At the DFT (PBEsol) level, the Pt_Ru defect (next to 5 Ni, 3 Ru and 6 Si) in RuNiSi (ruthenium nickel silicide) (No. 156) (x_Pt = 8.33%) shows a density of electronic states g(E) within roughly 0.4 eV on either side of the Fermi level of 0.595 states/eV per atom.

At the hybrid DFT (HSE06) level, Ca2BN2F (No. 62) shows a cell parameter a of 9.167 angstrom, a lattice parameter b of 3.657 angstrom and a c-axis lattice parameter of 9.991 angstrom. Experimentally, it has a = 9.182, b = 3.649, c = 9.966 Å (diffraction, on the paper's own axes).

According to DFT (PBEsol), the (100) surface of BaNd2CoO5 (barium neodymium cobalt oxide) (No. 71) (3.7 Å slab) has a net spin moment of 0.9 μB per atom.

At the DFT (r2SCAN) level, the Pd-Cu-Sn compound Pd5CuSn2 (No. 55) shows a density of electronic states g(E) within roughly 0.4 eV on either side of the Fermi level of 0.356 states/eV per atom.

At the r2SCAN0 level, CaPb2SnTe3S (No. 6) shows a computed E_g of 1.8 eV.

According to TM, the C_i^0 defect in MgY3Sc3Se8 (magnesium yttrium scandium selenide) (No. 166) (30 atoms per supercell) has a density of electronic states g(E) within roughly 0.4 eV on either side of the Fermi level of 0.296 states/eV per atom.

At the MS-PBEl level, a (0001) film of Rh2Co (about 13 Å thick ({111} on the underlying cubic axes), with Ru for the outermost Rh) shows a density of electronic states g(E) within roughly 0.2 eV on either side of the Fermi level of 1.201 states/eV per atom, a spin polarization around the Fermi energy of -18.50 % and a largest atomic spin magnetic moment of 1.879 μB.

At the WC level, the (110) surface of In2Ti2O7 (indium titanium oxide) (No. 12) (5.2 Å slab) shows an ionization potential (IP) of 6.9 eV.

At the r2SCAN-L level, Be2HgZnS4 (Cm) shows a conduction-band effective mass of 0.24 m0.

According to r2SCAN+SOC, In substituting for Zn in Zn2Sn2PSb3 (C2) (1 in 8) (remark: doubtful: it includes the strain energy of another functional's geometry) has a substitutional energy of 0.5 eV.

At the DFT (r2SCAN) level, Te substituting for S in Cu3AsS4 (P-43m) (1 in 16) shows a cell parameter a of 5.304 angstrom, a mean dopant-site bond length (CN = 4) of 2.541 angstrom and a change in cell volume per atom of 2.702 %.

At the r2SCAN+rVV10 level, the Mn_Cu defect in Ti2Pt2NiCuAl2 (No. 115) (1 in every 4 substituted) (remark: doubtful: it includes the strain energy of another functional's geometry) shows a substitutional energy of 0.0 eV.